First-principles data

compound  space group  case  theory  result  observed
0.95-µm-thick Ga2AsP layer doped at 1 × 10¹⁵ cm⁻³  -  -  VASP (PBE)  BV 34.1 V; log₁₀ of the tunnelling current density J_t at the breakdown voltage -8.88 A/cm²; electron drift velocity at the breakdown field 0.625 10⁷ cm/s; electric field for a hole ionisation coefficient of 10⁴ cm⁻¹ 0.343 MV/cm  -
ZrFeAs  P-62m, hexagonal  compare: mixture  LDA  DFT-LDA atomic volume 14.41 Å^3/atom; LDA formation energy -0.818 eV/atom; maximum local magnetic moment (LDA) 0.00 μ_B  -
Si: the Si(001) surface with 1 B and 3 Ge added, and 1 Si removed, structure d34692  -  -  Ours   (PBEsol)  energy relative to the initial configuration -1.78 eV  -
Cu: the Cu(100) surface with 1 O and 1 H added, structure 9e89f5  -  -  Ours   (PBEsol)  energy relative to the initial configuration -0.48 eV  -
AlHF2  P-1, triclinic  -  r²SCAN  formation enthalpy -2.57 eV/atom  -
ilmenite-type TlSbO3  R-3  -  r2SCAN+rVV10  E_ST (hole) 0.11 eV; position of the hole polaron level relative to the valence band edge 0.76 eV  -
(110)-oriented Heusler YPd2In surface  -  -  PBE  WF 3.61 eV  -
NaSrPd4  Cmmm, orthorhombic  -  LDA  ρ_calc 7.75 g/cm³; DOS at the Fermi level 0.49 per eV per atom  -
CsThAu4  P6/mmm, hexagonal  -  r2SCAN+rVV10  calculated energy gap 0.00 eV  -
CaTe  P6_3/mmc, hexagonal  -  r²SCAN  mean atomic volume 32.8 Å^3/atom  CaTe (Fm-3m): volume 31.93 Å³/atom (diffraction)
CsPt5GaBi2  P4/mmm  -  r2SCAN+rVV10  calculated energy gap 0.00 eV  -
AgTi2TaS6  P-31m, trigonal  -  r2SCAN+rVV10  formation enthalpy -1.24 eV/atom  -
beta-TeO2  Pbca  -  r2SCAN+D4  magnetic moment 0.00 μB/atom  -
ZnBe2S3  Imm2, orthorhombic  Li on the Be site (Li_Be)  r2SCAN, against HSE06's band edges  E_A − E_V of the dopant 0.61 eV; distance of the deepest charge transition level from the closer band edge 0.61 eV  -
Cd knocked out of GaP at −1% strain  -  -  PBEsol Born-Oppenheimer dynamics with relativistic knock-on kinematics  minimum electron energy for atomic displacement 283 keV  -
HfV2C  P4/nmm, tetragonal  -  r2SCAN+rVV10  calculated energy gap 0.00 eV  -